compound & space group & case & experiment & theory & remark & result \\
\hline
BaSnO$_{3}$ (barium metastannate) & R-3, No. 148 & - & BaSnO3 (Pm-3m): volume = 13.87 Å³/atom (diffraction) & MACE-MPA-0 (machine-learned potential) & - & volume 16.9 Å³ per atom \\
Hf3TaTi2N6 & C2/m & -3% biaxial strain in the (001) plane & - & r2SCAN & - & lattice constant a 9.576 Å; lattice constant b 4.290 Å; lattice constant c 6.387 Å; density 11.96 g/cm³; mean distance to the nearest neighbour 2.145 Å; shortest distance from Hf to its first shell of neighbours 2.145 Å \\
PbAl$_{2}$HfO$_{6}$ & P-3m1, No. 164 & - & - & SevenNet-l3i5 (machine-learned potential) & - & lowest optical phonon at the zone centre (negative if imaginary) 48.06 cm⁻¹ \\
HfSiSe (hafnium silicon selenide) & P4/nmm, No. 129 & +2% biaxial strain in the (001) plane & unstrained HfSiSe (P4/nmm): volume = 18.27 Å³/atom (diffraction) & PET-OMat-S (machine-learned potential) & - & volume 18.5 Å³ per atom \\
HfNbSe$_{4}$ & - & sheet, on the lattice of HfVSe4 & - & PBE & - & work function 4.96 eV \\
GaAl$_{3}$O$_{6}$ & R-3, No. 148 & R-3 order with 50% unlike pairs & - & MACE-MPA-0 (machine-learned potential) & - & formation energy -2.87 eV per atom \\
Au & Im-3m & - & - & SCAN & - & density of states within about 0.2 eV of the Fermi level 0.272 states/eV per atom; mean Fermi velocity 14.69 10⁵ m/s; elastic constant C11 169.1 GPa; elastic constant C12 173.9 GPa; elastic constant C44 61.48 GPa \\
Ba$_{3}$ZrTi$_{2}$O$_{9}$ & Cmm2, No. 35 & - & - & PBEsol & - & volume 13.4 Å³ per atom \\
SnSeTe & - & sheet & - & PBEsol & without LO-TO splitting & highest zone-center phonon frequency 194 cm⁻¹ \\
InGaS$_{3}$ & R32, No. 155 & - & - & PBE & - & mean electron effective mass 0.08 electron masses \\
SrCaNb$_{2}$O$_{6}$ & P4/mmm, No. 123 & - & - & r2SCAN & - & density of states within about 0.2 eV of the Fermi level 0.254 states/eV per atom \\
B$_{6}$N$_{5}$P & R3, No. 146 & -1.2% biaxial strain in the (0001) plane & - & HSE06@PBE & - & calculated smallest direct gap 4.981 eV \\